First-principles data

crystal  symmetry  case  theory  remark  result  expt.
HgCd2S2Se  Imm2  -  HSE  -  computed band gap 1.21 eV  -
AlFeMn2  P4/mmm  in the Mn2FeGa lattice  HISS  doubtful: it relaxed to a cell whose proportions differ from the given one's by over 8%  total magnetic moment per atom 2.75 μ_B/atom  -
ZrSrBaS4  P21/m  -  GGA-PBEsol  -  atomic volume 28.0 A^3/atom  -
GaV4Ge  P4/mmm  ε_biax = +2% in the (001) plane  r²SCAN  -  minimum optical phonon frequency ω_min at the Γ point (imaginary modes negative) 128.1 1/cm  -
CdK2Cl4  C2/m  -  GGA-PBEsol  doubtful  hole eff. mass (directional harmonic avg.) 1.392 m₀  -
NaLiAu2Pb2Te4  P2  -2% uniaxial strain along [100]  PET-OMat-S (machine-learned potential)  -  atomic volume 31.6 A^3/atom  -
BSe (boron monoselenide)  Fmm2  -  DFT-LDA  -  minimum optical phonon frequency ω_min at the Γ point (imaginary modes negative) 119.4 1/cm  -
Sb2OSe2  Cmc21  -  SevenNet-l3i5 (machine-learned potential)  -  highest Γ-point phonon frequency of the simulation cell 558.8 1/cm  -
CsSiS3  P-1  uniaxial [100] strain of +1.5%  r²SCAN  -  strain energy 1.571 meV per atom; uniaxial stress (+ tensile, − compressive) 1.188 GPa  -
Cs4AuCuAs2  C2/m  -  GGA-PBEsol  -  computed smallest valence-to-conduction band gap at the same k-point 0.935 eV  -
Zn7MgS4O4  Cm  -  r²SCAN  -  highest Γ-point phonon frequency of the simulation cell 559.1 1/cm; formation energy referenced to the P3m1 phases of MgZn7O8 and MgZn7S8 74.82 meV per atom  -
Zn4YSr  Immm  -  r²SCAN  -  atomic volume 22.1 A^3/atom  -
AlP (aluminum phosphide)  P42/mnm  ε_biax = -1.5% in the (100) plane  SG4  -  minimum optical phonon frequency ω_min at the Γ point (imaginary modes negative) 40.18 1/cm; mean clamped-ion dielectric constant 8.259; static refractive index n(0) averaged over directions 2.874  unstrained AlP (F-43m): electronic permittivity 7.54; unstrained AlP (zincblende, F-43m): refractive index 3 (at 500 nm)
TaYAs  I4/mmm  ε_biax = +2.25% in the (001) plane  HSE  -  computed band gap 0.00 eV  -
Cu2CoCrO4  C2/m  -  MGGAC  -  highest spin magnetic moment among all atomic sites 2.792 Bohr magnetons  -
CdAuNaSiS2Se2  P1  -  r²SCAN+D3(BJ)  -  computed band gap 1.93 eV  -
Pb3Sr2BaSe4S2  C2  -  HSE  -  atomic volume 30.2 A^3/atom  -
Cs2CuAuO4  Amm2  -  GGA-PBEsol  doubtful  conduction-band effective mass 2.13 m₀  -
ZnMg2N2  C2/m  -  GGA-PBEsol  -  atomic volume 13.2 A^3/atom  -
AuNi2MnN  P4/mmm  -  r²SCAN  -  density of states within about 0.4 eV of the Fermi energy 0.539 states/eV per atom; spin polarization near EF -24.54 %; highest Γ-point phonon frequency of the simulation cell 549.9 1/cm; highest spin magnetic moment among all atomic sites 3.472 Bohr magnetons  -
Mg2C  Fm-3m  +2.25% biaxial strain in the (110) plane, other dimensions held  r²SCAN+D4  -  εs 16.5  -
InTlH2S2  P-1  -  HSE06+D3(BJ)  -  hole eff. mass (directional harmonic avg.) 1.763 m₀; highest Γ-point phonon frequency of the simulation cell 4300 1/cm; formation energy referenced to the P-1 phases of InHS and TlHS -22.18 meV per atom  -
Al2Ga3AsSb4  R3m  uniaxial [0001] strain of -0.8%  GGA-PBEsol  -  minimum optical phonon frequency ω_min at the Γ point (imaginary modes negative) 32.47 1/cm  -
Nb4Ta3  I4/mmm  ε_biax = -1.6% in the (001) plane  GGA-PBEsol  -  atomic volume 17.4 A^3/atom  -